Crystal  Symmetry  System  Functional  Remark  Result  measured
Ga7P6As  Cm  -  PET-MAD-S 1.6 (machine-learned potential)  -  enthalpy of formation -0.51 eV per atom  -
FeCo2NiB4  Pm  +2% biaxial strain in the (010) plane, other dimensions held  DFT (LDA)  -  total energy per atom referenced to zero strain 12.74 meV/atom; ⟨σ∥⟩ (tension positive) 13.74 GPa  -
Ag3BO3  R-3c  -  DFT-PBE  doubtful  cell length c 14.57 Å  a = 9.878, c = 13.512 Å (diffraction)
LaAu  Cmcm  +1% biaxial strain parallel to (001), zero out-of-plane strain  DFT-PBEsol  without LO-TO splitting  highest Γ-point phonon frequency 118 cm⁻¹  -
Eu2PtGa10  I4/mmm  -  PBE+U  -  maximum local spin moment 6.730 μ_B  -
Ca3Au8  Im-3m  -  DFT-PBEsol  -  enthalpy of formation -0.50 eV per atom  -
SrY2Si2  P4mm  -  SevenNet-0 (machine-learned potential)  doubtful: it relaxed to a cell whose proportions differ from the given one's by over 8%  average volume per atom 36.1 Å^3/atom  -
AgLiO  P4/mmm  P = 2.5 GPa  DFT-PBEsol  -  calculated Eg 0.00 eV  -
Rb2PtGe2  P-3m1  -  DFT (r2SCAN)  -  average volume per atom 42.0 Å^3/atom  -
SnGeBi4Se8  -  atomically thin sheet  vdW-DF-cx  doubtful: it includes the strain energy of another functional's geometry  enthalpy of formation -0.31 eV per atom  -
ZrTe2  P-3m1  +1.5% equibiaxial strain in (0001)  DFT (LDA)  -  DOS near EF (about ±0.2 eV) 0.323 states/eV per atom; avg. Fermi velocity vF 5.147 10⁵ m/s; total energy per atom referenced to zero strain 3.572 meV/atom; ⟨σ∥⟩ (tension positive) 1.335 GPa  -
CoFe  P-6m2  -1.5% biaxial strain parallel to (0001), zero out-of-plane strain  DFT-PBE  without LO-TO splitting  highest Γ-point phonon frequency 311 cm⁻¹  -
HfZrS4  P-4m2  -  MACE-MPA-0 (machine-learned potential)  -  wavenumber of the lowest-lying optical phonon at the Brillouin zone centre (negative if imaginary) 40.28 cm⁻¹  -
Sc2In2Te3  R-3m  -  PBE+D3(BJ)  -  density 5.647 g/cm3; ⟨dNN⟩ 2.951 Å; unit-cell parameter a 4.050 Å; cell length c 43.60 Å; average In-site bond length (12 nearest neighbors) 3.617 Å  -
Bi2PCl  P3m1  -  DFT (LDA)  -  average volume per atom 26.5 Å^3/atom  -
VTaSe4  P-6m2  -3% biaxial strain parallel to (0001), zero out-of-plane strain  PBE+D3(BJ)  -  ⟨dNN⟩ 2.517 Å; smallest first-neighbour distance of vanadium 2.470 Å; longest center-to-vertex distance in the V coordination polyhedron 2.470 Å  -